Calculated properties

MACE-MPA-0 (machine-learned potential) gives NpCuPO (P4/nmm) a volume of 14.8 Å³/atom. Experiment gives it a volume of 14.57 Å³/atom (100 K, diffraction).
rVV10 gives triclinic C26H26Br2N2O3 (P-1) a volume of 10.2 Å³/atom.
GFN1-xTB (tight binding) gives orthorhombic CoSi2 (Pnnm) a volume of 14.4 Å³/atom. Experimentally, CoSi2 (Fm-3m) has a volume of 12.87 Å³/atom (diffraction).
optB88-vdW predicts that orthorhombic C2H6IN (Pbca) has a volume of 12.1 Å³/atom.
optB88-vdW gives tetragonal Ta2WGe2 (P4/mbm) a volume of 16.5 Å³/atom.
HISS gives monoclinic Mn4Pd8MgGaBi2 (C2/m) a volume of 16.7 Å³/atom.
r2SCAN predicts that cubic ZnNi3S4 (P-43m) has a volume of 16.6 Å³/atom.
vdW-DF-cx predicts that tetragonal TaPd2In (P4/mmm) has a volume of 17.2 Å³/atom.
PET-OMat-S (machine-learned potential) predicts that orthorhombic Ca2In (Cmcm) (under 3 GPa pressure) has a volume of 29.3 Å³/atom. In the lab, Ca2In (Pnma) at ambient pressure shows a volume of 32.53 Å³/atom (diffraction).
optB88-vdW predicts that Zn4SeTe2S (Cm) (+1.6% uniaxial strain along [001]) has a volume of 25.3 Å³/atom.
r2SCAN gives monoclinic SrPbCu4O6 (C2/m) (ε_[100] = -1.5%, uniaxial) a volume of 13.4 Å³/atom.
r2SCAN predicts that MgZn5SeTe5 (P3m1) has a volume of 28.2 Å³/atom.
MACE-MPA-0 (machine-learned potential) predicts that tetragonal MnPdP (P4/nmm) has a volume of 14.1 Å³/atom.
r²SCAN+rVV10 gives Si2Se3 (P-31m) a volume of 22.4 Å³/atom.
r²SCAN+D3(BJ) predicts that monoclinic ordered In2SSe1.5Te0.5 (Pm) (under 1.5 GPa pressure) has a volume of 25.4 Å³/atom.
PBEsol gives tetragonal HfSiSe (P4/nmm) ((100) biaxial strain, ε = -1%) a volume of 17.3 Å³/atom. Measurements on unstrained HfSiSe (P4/nmm) find a volume of 18.27 Å³/atom (diffraction).